| Compound | Space group | Theory | Mean atomic volume [Å³/atom] | expt. |
|---|---|---|---|---|
| AgAu4In | C2/m | r2SCAN | 18.1 | - |
| Zr₄CN | Imma, No. 74 | r2SCAN | 16.8 | - |
| Sr₆Ni₂Ag | Immm, No. 71 | r2SCAN | 35.0 | - |
| BaLaCuTe₃ | Pnma, No. 62 | r2SCAN+rVV10 | 33.2 | volume = 32.60 Å³/atom (diffraction) |
| Mg2TiTa2O8 | C2/c | r2SCAN+U | 11.4 | - |
| NbVO₄ | C222₁, No. 20 | r2SCAN+U | 12.2 | - |
| Ca₃ScAu₄ | P4/mmm, No. 123 | r2SCAN | 22.3 | - |
| (C₆H₈N₄)Cl₂ | C2/m, No. 12 | r2SCAN+rVV10 | 11.0 | volume = 11.60 Å³/atom (293 K, diffraction) |
| Ti₃Nb | Amm2, No. 38 | r2SCAN | 17.5 | - |
| TiIrPdAl | F-43m, No. 216 | r2SCAN | 14.6 | - |
| Ca₂AgAl | P4/mmm, No. 123 | r2SCAN | 25.4 | - |
| TiPd₉Zn₂ | P4/mmm, No. 123 | r2SCAN | 14.6 | - |
| C8H4Br6 | C2/c | r2SCAN+rVV10 | 17.0 | volume = 17.36 Å³/atom (103 K, diffraction) |
| Ag₆ZnGa₈ | R-3, No. 148 | r2SCAN | 17.9 | - |
| FeCo2Pt8 | C2/m | r2SCAN | 14.4 | - |
| Sr₂Pd₃ZnAl₄ | P-4m2, No. 115 | r2SCAN | 20.2 | - |
| CsRbPdS₂ | Imm2, No. 44 | r2SCAN+rVV10 | 27.3 | - |
| Pd₂ZnSi₂ | C2/m, No. 12 | r2SCAN | 16.0 | - |
| VFeRuAl | F-43m, No. 216 | r2SCAN | 12.4 | - |
| Sb₄O₄(SO₄)(OH)₂ | Pca2₁, No. 29 | r2SCAN | 14.5 | volume = 14.23 Å³/atom (diffraction) |
| Mg₂Pd₃P₂ | C2/m, No. 12 | r2SCAN | 15.8 | - |
| Tl₄SnSe₃ | I4/mcm, No. 140 | r2SCAN+rVV10 | 27.8 | - |
| Cu5Zn4Te3O18 | C2/c | r2SCAN+U | 11.2 | Cu5Zn4Te3O18 (C2): volume = 11.27 Å³/atom (diffraction) |
| Na₂BaOTe | P4/mmm, No. 123 | r2SCAN+rVV10 | 24.7 | - |
| Ni₃Mn₂Ti(PO₄)₆ | P1, No. 1 | r2SCAN+U | 11.7 | - |
| RbLiInBr₃ | P2₁/m, No. 11 | r2SCAN+rVV10 | 35.3 | - |
| Ti₃Co₅ | Cmmm, No. 65 | r2SCAN | 12.6 | - |
| Ca₄Ag₃Zn | Pmm2, No. 25 | r2SCAN | 26.6 | - |
| Cs₃NdAs₂O₆ | P-3m1, No. 164 | r2SCAN | 21.6 | - |
| WIr₃Ga₂ | P4/mmm, No. 123 | r2SCAN | 14.2 | - |
| Y₃Ag₃SbS₈ | R-3m, No. 166 | r2SCAN | 22.7 | - |
| La₈Ir₃Te₄S | R-3m, No. 166 | r2SCAN+rVV10 | 30.2 | - |